Computed values

We ran DFT-r2SCAN on V5Cr in Cmmm and found that its average volume per atom is 12.9 Å³ per atom. We ran SevenNet-0 (machine-learned potential) on Ca2Au2AsSb in P3m1 and found that its average volume per atom is 24.4 Å³ per atom. When Sc3MnNi6Cu6 in R3 is calculated with PET-OMat-S (machine-learned potential), the average volume per atom is 13.3 Å³ per atom. When trigonal Zn5HgTe6 in P31m is calculated with DFT-r2SCAN, the average volume per atom is 29.6 Å³ per atom. We ran rigid-ion Morse (force field) on monoclinic Zr2TiSiO8 in Pm (remark: doubtful: it relaxed to a cell whose proportions differ from the given one's by over 8%) and found that its average volume per atom is 11.8 Å³ per atom. When HfTa4N4 in I4/m is calculated with DFT-PBEsol, the average volume per atom is 11.6 Å³ per atom. We ran DFT-PBEsol on cubic Ba2SrCa in F-43m and found that its average volume per atom is 51.3 Å³ per atom. When Co6Zn2CdSi3 in Cmmm is calculated with HSE12, the average volume per atom is 11.3 Å³ per atom. We ran DFT-r2SCAN on AgZn2BO4 in I-42m and found that its average volume per atom is 10.4 Å³ per atom. When MgYSn2 in I4/mmm is calculated with DFT-PBEsol, the average volume per atom is 23.8 Å³ per atom. When HfSi in Fm-3m is calculated with DFT-HSE06, the average volume per atom is 18.9 Å³ per atom. As measured, HfSi (Pnma) has a volume of 16.97 Å³/atom (diffraction). We ran SevenNet-l3i5 (machine-learned potential) on Ba3LaO4 in I4/mmm and found that its average volume per atom is 21.4 Å³ per atom. We ran DFT-HSE06 on monoclinic Pt4Ag2Se5S in Cm and found that its average volume per atom is 20.8 Å³ per atom. When tetragonal Mg2Pd4Pt2B in I4/mmm is calculated with DFT-r2SCAN, the average volume per atom is 14.6 Å³ per atom. We ran DFT-HSE06 on rhombohedral FrKI2 in R-3m and found that its average volume per atom is 53.8 Å³ per atom. We ran DFT-r2SCAN on monoclinic Sr2Mg2ZnCu3Si4 in Cm and found that its average volume per atom is 18.6 Å³ per atom.